rock-salt CdS (Fm-3m)
functional: PET-OMAD-S (machine-learned potential)
vL (polycrystal): 4.532 km s⁻¹
polycrystalline transverse sound velocity: 2.429 km s⁻¹
Debye temperature derived from elastic moduli: 298.8 K
observed: CdS (P63mc): Debye temperature 216 K (calorimetric, low-temperature limit, T = 0; Mn impurity present); CdS (hexagonal, point group 6mm, P63mc): longitudinal speed of sound 4500 m/s (single crystal, extensional mode), transverse speed of sound 1800 m/s (single crystal, shear mode)

CsCl-type IrGa (#221)
functional: DFT (PBE)
remark: doubtful: differences from other cells or methods may come from unequal k-meshes, smearings or other settings
vL (polycrystal): 4.348 km s⁻¹
polycrystalline transverse sound velocity: 1.853 km s⁻¹
Debye temperature derived from elastic moduli: 256.9 K

rock-salt ZrN (#225)
functional: MACE-MPA-0 (machine-learned potential)
vL (polycrystal): 7.666 km s⁻¹
polycrystalline transverse sound velocity: 4.220 km s⁻¹
Debye temperature derived from elastic moduli: 607.5 K
observed: Debye temperature 515 K (B1, calorimetric, computed per mole of metal atoms, not per mole of all atoms, low-temperature specific heat)

GaSb, cell parameters taken from GaBi
functional: DFT-LDA
vL (polycrystal): 3.768 km s⁻¹
polycrystalline transverse sound velocity: 2.397 km s⁻¹
Debye temperature derived from elastic moduli: 250.8 K
observed: unstrained GaSb (F-43m): longitudinal speed of sound 4.3 km/s, transverse speed of sound 2.52 km/s, Debye temperature 266 K (referred to 0 K)

cubic Sr3AsBi (#221)
functional: CHGNet 0.3.0 (machine-learned potential)
vL (polycrystal): 2.950 km s⁻¹
polycrystalline transverse sound velocity: 1.481 km s⁻¹
Debye temperature derived from elastic moduli: 145.1 K

cubic LiAg3Cl4 (#215)
functional: PET-OMat-S (machine-learned potential)
vL (polycrystal): 2.974 km s⁻¹
polycrystalline transverse sound velocity: 1.099 km s⁻¹
Debye temperature derived from elastic moduli: 125.6 K

La3Pb (Pm-3m)
functional: PET-OMat-S (machine-learned potential)
vL (polycrystal): 2.857 km s⁻¹
polycrystalline transverse sound velocity: 1.528 km s⁻¹
Debye temperature derived from elastic moduli: 158.8 K

cubic HgS2 (#205)
functional: PET-MAD-S 1.6 (machine-learned potential)
remark: doubtful: the cell is unstable against strain in DFT
vL (polycrystal): 2.983 km s⁻¹
polycrystalline transverse sound velocity: 0.955 km s⁻¹
Debye temperature derived from elastic moduli: 114.7 K

PtSn2 (Fm-3m), on the lattice of PtGa2
functional: PET-MAD-S 1.6 (machine-learned potential)
vL (polycrystal): 5.529 km s⁻¹
polycrystalline transverse sound velocity: 1.844 km s⁻¹
Debye temperature derived from elastic moduli: 240.4 K

L12 CoNi3 (Pm-3m)
functional: MEAM (force field)
vL (polycrystal): 6.027 km s⁻¹
polycrystalline transverse sound velocity: 3.268 km s⁻¹
Debye temperature derived from elastic moduli: 488.4 K

cubic Lu4Bi3P (#221)
functional: DFT (PBEsol)
remark: doubtful
vL (polycrystal): 3.471 km s⁻¹
polycrystalline transverse sound velocity: 2.042 km s⁻¹
Debye temperature derived from elastic moduli: 225.3 K

cubic NaCsGeBr6 (#216)
functional: PET-MAD-S 1.6 (machine-learned potential)
vL (polycrystal): 2.516 km s⁻¹
polycrystalline transverse sound velocity: 1.321 km s⁻¹
Debye temperature derived from elastic moduli: 133.6 K

omega-phase Ti
functional: r2SCAN meta-GGA
vL (polycrystal): 6.747 km s⁻¹
polycrystalline transverse sound velocity: 3.887 km s⁻¹
Debye temperature derived from elastic moduli: 499.6 K
observed: Ti (P63/mmc): longitudinal speed of sound 6.1 km/s (isotropic), transverse speed of sound 3182 m/s (293 K); Ti (phase not stated): Debye temperature 420 K (calorimetric, from low-temperature heat capacity)

cubic PdRh3 (#221)
functional: PET-OMat-S (machine-learned potential)
vL (polycrystal): 5.460 km s⁻¹
polycrystalline transverse sound velocity: 2.935 km s⁻¹
Debye temperature derived from elastic moduli: 401.7 K

cubic Hf3NbO8 (#221)
functional: MACE-MPA-0 (machine-learned potential)
vL (polycrystal): 6.454 km s⁻¹
polycrystalline transverse sound velocity: 3.286 km s⁻¹
Debye temperature derived from elastic moduli: 495.5 K

cubic HfZn (#221)
functional: r2SCAN meta-GGA
vL (polycrystal): 4.151 km s⁻¹
polycrystalline transverse sound velocity: 2.163 km s⁻¹
Debye temperature derived from elastic moduli: 276.6 K

RuCoAl2 (Fm-3m)
functional: PET-MAD-S 1.6 (machine-learned potential)
vL (polycrystal): 7.156 km s⁻¹
polycrystalline transverse sound velocity: 4.200 km s⁻¹
Debye temperature derived from elastic moduli: 600.0 K

cubic Al3Ni (#221)
functional: EAM (force field)
vL (polycrystal): 6.383 km s⁻¹
polycrystalline transverse sound velocity: 3.310 km s⁻¹
Debye temperature derived from elastic moduli: 443.4 K

cubic Ca4Te3Se (#221)
functional: MACE-MPA-0 (machine-learned potential)
vL (polycrystal): 4.230 km s⁻¹
polycrystalline transverse sound velocity: 2.544 km s⁻¹
Debye temperature derived from elastic moduli: 265.8 K

cubic perovskite SrZrO3
functional: PET-MAD-S 1.6+D3(BJ) (machine-learned potential)
vL (polycrystal): 7.361 km s⁻¹
polycrystalline transverse sound velocity: 4.235 km s⁻¹
Debye temperature derived from elastic moduli: 579.5 K

B20 NiSi (P213)
functional: PET-MAD-S 1.6 (machine-learned potential)
vL (polycrystal): 5.381 km s⁻¹
polycrystalline transverse sound velocity: 1.633 km s⁻¹
Debye temperature derived from elastic moduli: 247.8 K
observed: NiSi (Pnma): Debye temperature 497 K (single crystal, calorimetric, T^3 term of the low-temperature specific heat)

cubic InAlBi2 (#216)
functional: MACE-MPA-0+D3(BJ) (machine-learned potential)
vL (polycrystal): 2.825 km s⁻¹
polycrystalline transverse sound velocity: 1.168 km s⁻¹
Debye temperature derived from elastic moduli: 120.7 K

trigonal CoAl2 (#164)
functional: DFT-LDA
vL (polycrystal): 6.636 km s⁻¹
polycrystalline transverse sound velocity: 3.618 km s⁻¹
Debye temperature derived from elastic moduli: 513.3 K

B2 AgMg (Pm-3m)
functional: PET-OMAD-S (machine-learned potential)
vL (polycrystal): 4.075 km s⁻¹
polycrystalline transverse sound velocity: 2.089 km s⁻¹
Debye temperature derived from elastic moduli: 267.6 K

cubic HfZn2 (#227), cell parameters taken from HfCo2
functional: DFT (PBEsol)
vL (polycrystal): 5.645 km s⁻¹
polycrystalline transverse sound velocity: 2.898 km s⁻¹
Debye temperature derived from elastic moduli: 411.7 K
observed: unstrained HfZn2 (cubic Laves, MgCu2 type, Fd-3m): Debye temperature 289 K (calorimetric, low-temperature heat capacity)

FeSi-type CoSi, cell parameters taken from CoGe
functional: DFT (PBEsol)
vL (polycrystal): 5.950 km s⁻¹
polycrystalline transverse sound velocity: 3.612 km s⁻¹
Debye temperature derived from elastic moduli: 520.2 K
observed: unstrained CoSi (B20, P213): Debye temperature 625 K (from elastic constants)

rock-salt CdTe (Fm-3m)
functional: DFT (PBEsol)
vL (polycrystal): 3.407 km s⁻¹
polycrystalline transverse sound velocity: 1.728 km s⁻¹
Debye temperature derived from elastic moduli: 191.8 K
observed: CdTe (cubic, F-43m): Debye temperature 162 K (300 K); CdTe (zincblende, F-43m): longitudinal speed of sound 3.4 km/s (300 K), transverse speed of sound 1.7 km/s (300 K)

cubic ScNbFe4 (#216)
functional: SevenNet-0 (machine-learned potential)
vL (polycrystal): 5.663 km s⁻¹
polycrystalline transverse sound velocity: 2.682 km s⁻¹
Debye temperature derived from elastic moduli: 377.0 K

cubic SiSb (#225)
functional: DFT (PBEsol)
vL (polycrystal): 5.033 km s⁻¹
polycrystalline transverse sound velocity: 2.881 km s⁻¹
Debye temperature derived from elastic moduli: 340.9 K

Pd
functional: GFN1-xTB (tight binding)
vL (polycrystal): 3.791 km s⁻¹
polycrystalline transverse sound velocity: 0.857 km s⁻¹
Debye temperature derived from elastic moduli: 116.1 K
observed: longitudinal speed of sound 4540 m/s (fcc, 293 K), transverse speed of sound 1932 m/s (polycrystal, 293 K), Debye temperature 274 K (low-temperature value)

Mg2Si (Fm-3m)
functional: AM05
vL (polycrystal): 7.682 km s⁻¹
polycrystalline transverse sound velocity: 4.820 km s⁻¹
Debye temperature derived from elastic moduli: 571.7 K
observed: Debye temperature 578 K (from elastic constants, from measured elastic constants)

cubic Ba2Ta2O7 (#227)
functional: DFT (PBE)
vL (polycrystal): 5.989 km s⁻¹
polycrystalline transverse sound velocity: 3.419 km s⁻¹
Debye temperature derived from elastic moduli: 458.6 K